DFT results

Formula  Symmetry  Case  Theory  Remark  Electron affinity [eV]  expt.
gallium aluminum arsenide (GaAl$_2$As$_3$)  I$\bar{4}$m2, #119  (100)-oriented surface, film thickness 8.0 Å  PBE+D3(BJ)  -  4.01  -
4H-SnS2  P63mc  sheet, 1 layer  HSE06+D3(BJ)  -  4.95  SnS2 (P-3m1): electron affinity = 4.16 eV (single crystal, 300 K, slight surface contamination, possible band bending, XPS and IPES)
PdTe2  Pa-3  (001) surface, 6.6 Å film  DFT-LDA  -  4.96  -
rock-salt NaCl  Fm-3m  (110) surface, 8.1 Å film  DFT (PBE)  -  2.04  NaCl (Fm-3m): electron affinity = 0.8 eV (published photoelectric threshold minus luminescence-excitation gap)
tetradymite-type Sb$_2$SeTe$_2$  -  freestanding sheet, 1 layer thick  PBE+D3(BJ)  -  4.22  -
potassium zinc phosphide (K$_4$ZnP$_2$)  R$\bar{3}$m, #166  (11$\bar{2}$0)-oriented surface, film thickness 5.6 Å  DFT (PBEsol)  -  1.44  -
Al2InGa3Sb6  P31m  (10-10) surface, 19.7 Å film  r2SCAN meta-GGA  -  3.93  -
Li9Bi2Sb  Immm  (001) surface, 21.0 Å film  optB88-vdW  -  3.54  -
zinc-blende SZn (110)  -  film thickness 5.8 Å  DFT (PBE)  -  3.60  electron affinity = 3.8 eV ((110) face, photoemission ionisation energy minus band gap)
ordered GaP$_{0.8}$As$_{0.2}$ (100)  Imm2, #44  film thickness 7.9 Å  PW91  -  4.07  -
BCsSe$_3$ (001)  P2$_1$/c, #14  film thickness 5.9 Å  DFT (PBE)  -  2.88  -
black As  -  freestanding sheet, 1 layer thick  r2SCAN+D3(BJ)  -  3.85  -
Ge2AsP  Cm  sheet, 1 layer  r2SCAN+D3(BJ)  -  3.79  -
AsGa$_3$Sb$_2$ (010)  Imm2, #44  film thickness 19.0 Å  HSE06+D3(BJ)  -  3.94  -
Se$_2$Sn$_3$Te$_4$  -  freestanding sheet  DFT (PBE)  -  5.29  -
KF  Fm-3m  (001) surface, 8.1 Å film  PBE+D3  -  0.68  -
indium gallium aluminum arsenide (InGa$_2$Al$_2$As$_5$)  Cm, #8  (010)-oriented surface, film thickness 4.1 Å  HSE06 hybrid DFT  -  3.44  -
Cd$_2$Pb$_3$S$_3$Te$_2$ (11$\bar{2}$0)  R3m, #160  film thickness 6.3 Å  DFT (PBEsol)  -  4.29  -
aluminum nitride (AlN)  Fm$\bar{3}$m, #225  (110)-oriented surface, film thickness 8.6 Å  DFT-LDA  -  3.63  AlN (phase not stated): electron affinity = 1.9 eV (clean surface, approximate)
β-GaS  -  freestanding sheet, number of layers: 4  HSE06@PBE  -  3.77  -
lanthanum yttrium oxide (LaYO$_3$)  P3m1, #156  (11$\bar{2}$0)-oriented surface, film thickness 5.7 Å  DFT (PBE)  -  1.24  -
ordered SnS$_{0.5}$Se$_{0.5}$ (100)  Pmn2$_1$, #31  film thickness 6.2 Å  DFT (PBE)  -  4.31  -
SSeSn  P2$_1$/m, #11  freestanding sheet, 1 layer thick  r2SCAN meta-GGA  -  5.19  -
Se$_5$Sn$_3$Te  -  freestanding sheet  HSE06@PBE  doubtful  4.98  -
B$_3$NP$_2$ (100)  Imm2, #44  film thickness 7.5 Å  SCAN  -  4.64  -
indium gallium antimonide (In$_2$GaSb$_3$)  Imm2, #44  (010)-oriented surface, film thickness 13.8 Å  PW91  -  4.08  -
gamma-GaSe  R3m, #160  freestanding sheet, number of layers: 2  DFT-LDA  -  4.13  GaSe (phase not stated): electron affinity = 3.35 eV
ordered InSe$_{0.5}$S$_{0.5}$  P$\bar{3}$m1, #164  freestanding sheet, 1 layer thick  DFT-LDA  doubtful  4.67  -
chalcopyrite AgGaS$_2$ (110)  -  film thickness 4.0 Å  DFT (PBEsol)  -  3.86  -
3R-MoSSe  -  freestanding sheet, number of layers: 3  HSE06 hybrid DFT  doubtful  3.65  -
AsGaInSb (11$\bar{2}$0)  P3m1, #156  film thickness 10.7 Å  r2SCAN meta-GGA  -  3.87  -
Lu4S5O  C2  (100) surface, 9.8 Å film  DFT (PBEsol)  -  3.19  -